Computed values

W2MoHfS8 (tungsten molybdenum hafnium sulfide) [P3m1] | GFN1-xTB (tight binding) (remark: doubtful: it relaxed to a cell whose proportions differ from the given one's by over 8%) | average volume per atom 18.2 Å3/atom
TaIrO4 [P21/c], at 15 GPa | GGA-PBEsol | average volume per atom 9.7 Å3/atom
ZrSi2O6 [C222] | rigid-ion Morse (force field) | average volume per atom 17.7 Å3/atom
NbWS3Se [P3m1] | GFN1-xTB (tight binding) | average volume per atom 17.1 Å3/atom
Ru-Rh-Co compound Ru6Rh7Co [P3m1], (0001) biaxial strain, ε = -2% | MACE-MPA-0 (machine-learned potential) | average volume per atom 13.4 Å3/atom
NaBa3N (sodium barium nitride) [P6_3/mmc] | optB88-vdW | average volume per atom 39.9 Å3/atom
Cs2NaCr3F12 (cesium sodium chromium fluoride) [R-3m] | PBE+U | average volume per atom 17.0 Å3/atom
TaInS2 [P-6m2] | GGA-PBE | average volume per atom 21.7 Å3/atom
cubic perovskite LaAlO3, (001) biaxial strain, ε = +1.6% | r2SCAN+D4 | average volume per atom 11.0 Å3/atom; vs experimental value: unstrained LaAlO3 (Pm-3m): volume = 11.11 Å³/atom (diffraction)
ordered W0.75Mo0.25O3 [P4], (100) biaxial strain, ε = -2.4% | PET-MAD-S 1.6 (machine-learned potential) | average volume per atom 13.1 Å3/atom
anatase TiO2 | CHGNet 0.3.0 (machine-learned potential) | average volume per atom 11.7 Å3/atom; vs experimental value: volume = 11.35 Å³/atom (298 K, diffraction)
La2ScTiO6 (lanthanum scandium titanium oxide) [I4/m] | GGA-PBE | average volume per atom 12.9 Å3/atom
Cd2Mg2S3Te [Pmmm] | r2SCAN+D4 | average volume per atom 21.1 Å3/atom
PbCdGeS4 [I-4], +2.4% biaxial strain in the (001) plane | GGA-PBE | average volume per atom 29.7 Å3/atom
Mo2Re2S7Se [P3m1] | PBE+D3(BJ) | average volume per atom 17.3 Å3/atom
Sr2ZrRuO6 (strontium zirconium ruthenium oxide) [I4/m], (001) biaxial strain, ε = +1.2% | r2SCAN meta-GGA | average volume per atom 13.3 Å3/atom
high quartz (SiO2), -2.25% uniaxial strain parallel to [0001] | DFT-LDA | average volume per atom 13.4 Å3/atom; vs experimental value: unstrained SiO2 (P6222): volume = 13.23 Å³/atom (diffraction)
NaSrGa6 [P4/mmm] | r2SCAN+D3(BJ) | average volume per atom 20.2 Å3/atom
NaAlSiO4 [P6_3] | GGA-PBEsol | average volume per atom 14.1 Å3/atom; vs experimental value: NaAlSiO4 (P32): volume = 13.44 Å³/atom (300 K, diffraction)
CuPt-ordered InP0.5As0.5, -1% uniaxial strain parallel to [0001] | GGA-PBE | average volume per atom 27.7 Å3/atom
ordered InTe0.5S0.5 [R-3m], at a pressure of 0.5 GPa | GGA-PBE | average volume per atom 26.8 Å3/atom
rocksalt GaAs [Fm-3m] | PET-OMat-S (machine-learned potential) | average volume per atom 19.6 Å3/atom; vs experimental value: GaAs (F-43m): volume = 22.59 Å³/atom (diffraction)
LaOs2Si2 [I4/mmm] | revTPSS | average volume per atom 17.5 Å3/atom
SrCa2F6 (strontium calcium fluoride) [P-3m1] | GGA-PBE | average volume per atom 14.9 Å3/atom
CdZnSeS [Pmm2], -1% biaxial strain in the (001) plane | Stillinger-Weber (force field) | average volume per atom 23.5 Å3/atom
HfZr2TiO8 (hafnium zirconium titanium oxide) [C222] | GGA-PBEsol | average volume per atom 13.4 Å3/atom
Ni6GeSi5 [Pmm2], -2.4% biaxial strain in the (001) plane | GGA-PBEsol | average volume per atom 11.2 Å3/atom
ZrTa2W3C6 [Cm], +1.6% uniaxial strain along [010] | PET-OMat-S (machine-learned potential) | average volume per atom 11.2 Å3/atom
SrPbTi2O6 [Pmm2] | GGA-PBE | average volume per atom 13.9 Å3/atom
CsCl-type CsAu [Pm-3m] | PET-OMat-S+D3(BJ) (machine-learned potential) | average volume per atom 38.2 Å3/atom; vs experimental value: volume = 38.71 Å³/atom (diffraction)
HfZrCSe [R3m], +1.2% biaxial strain in the (0001) plane | SevenNet-0 (machine-learned potential) | average volume per atom 16.7 Å3/atom
3C-SiC [F-43m] | non-SCC DFTB (tight binding) | average volume per atom 10.5 Å3/atom; vs experimental value: volume = 10.35 Å³/atom (diffraction)